As incorporated on the N sublattice in N1 O2 Ti1 Y1 (space group I2_12_12_1) (1 of 8 replaced) was studied in r2SCAN, where its unit cell dimension a equals 5.542 angstrom, its lattice parameter b equals 5.618 angstrom, its cell parameter along the c axis equals 7.707 angstrom, its average of the 2 shortest interatomic distances from the doping site equals 2.316 angstrom and its volumetric strain based on volume per atom equals 4.427 %. Sb incorporated on the S sublattice (site 2 of 3) in enargite-type copper thiophosphate (6.25% Sb-doped) was studied in r2SCAN, where its unit cell dimension a equals 7.231 angstrom, its lattice parameter b equals 6.356 angstrom, its cell parameter along the c axis equals 6.120 angstrom, its average of the 4 shortest interatomic distances from the doping site equals 2.476 angstrom and its volumetric strain based on volume per atom equals 2.568 %. Within r2SCAN, As substituting for S (next to 2 Cd and 2 Zn) in CdZn3S4 (space group P-4m2) (6.25% As) is found to have a unit cell dimension a of 3.862 angstrom, a cell parameter along the c axis of 11.29 angstrom, an average of the 4 shortest interatomic distances from the doping site of 2.489 angstrom and a volumetric strain based on volume per atom of 0.695 %. S substituting for Br in vacancy-ordered double perovskite Cs2TeBr6 (space group Fm-3m) (1 in 24) was studied in r2SCAN, where its unit cell dimension a equals 11.02 angstrom, its mean distance between the dopant and the closest atom equals 2.280 angstrom and its volumetric strain based on volume per atom equals -1.291 %. Within PBEsol, a (11-20) slab of As2 Hf1 Mg1 (~8 Å thick, indexed on the ordered crystal's axes) is found to have a unit cell dimension a of 6.610 angstrom, a lattice parameter b of 6.829 angstrom, an avg. NN distance rNN of 2.599 angstrom and a vertical distance between the top and bottom atoms of 6.261 angstrom. MgV2O6 (space group C2/m) was studied in PBEsol (remark: doubtful: a label or description may not fit the structure that was computed), where its unit cell dimension a equals 9.893 angstrom, its lattice parameter b equals 3.463 angstrom and its cell parameter along the c axis equals 6.994 angstrom. As measured, it has a = 9.28, b = 3.501, c = 6.731 Å (powder, X-ray diffraction, on the paper's own axes). Within HSE06, Ru incorporated on the vanadium sublattice in B-vanadium(V) oxide (1 of 8 replaced) is found to have a unit cell dimension a of 11.92 angstrom, a lattice parameter b of 4.661 angstrom, a cell parameter along the c axis of 5.334 angstrom, an average of the 3 shortest interatomic distances from the doping site of 1.869 angstrom and a volumetric strain based on volume per atom of 0.833 %. Cs3 O4 Os1 (space group I4/mmm) was studied in r2SCAN, where its unit cell dimension a equals 6.834 angstrom and its cell parameter along the c axis equals 7.915 angstrom. Co incorporated on the Ir sublattice in Ir1 Sn2 (space group Fm-3m) (1 of 8 replaced) was studied in r2SCAN, where its unit cell dimension a equals 6.337 angstrom, its average of the 8 shortest interatomic distances from the doping site equals 2.683 angstrom and its volumetric strain based on volume per atom equals -1.177 %. Within r2SCAN, Sb incorporated on the As sublattice (site 1 of 3) in Ag1 As3 Ge2 (space group Cc) (1 of 18 replaced) is found to have a unit cell dimension a of 7.048 angstrom, a lattice parameter b of 12.39 angstrom, a cell parameter along the c axis of 6.999 angstrom, an average of the 4 shortest interatomic distances from the doping site of 2.651 angstrom and a volumetric strain based on volume per atom of 1.336 %. rhombohedral lanthanum ferrite was studied in r2SCAN, where its unit cell dimension a equals 5.611 angstrom and its cell parameter along the c axis equals 13.44 angstrom. P incorporated on the Te sublattice in Li8 N2 Te1 (space group I4_1md) (1 of 4 replaced) was studied in r2SCAN, where its unit cell dimension a equals 7.099 angstrom, its cell parameter along the c axis equals 10.09 angstrom, its average of the 12 shortest interatomic distances from the doping site equals 2.814 angstrom and its volumetric strain based on volume per atom equals -2.834 %.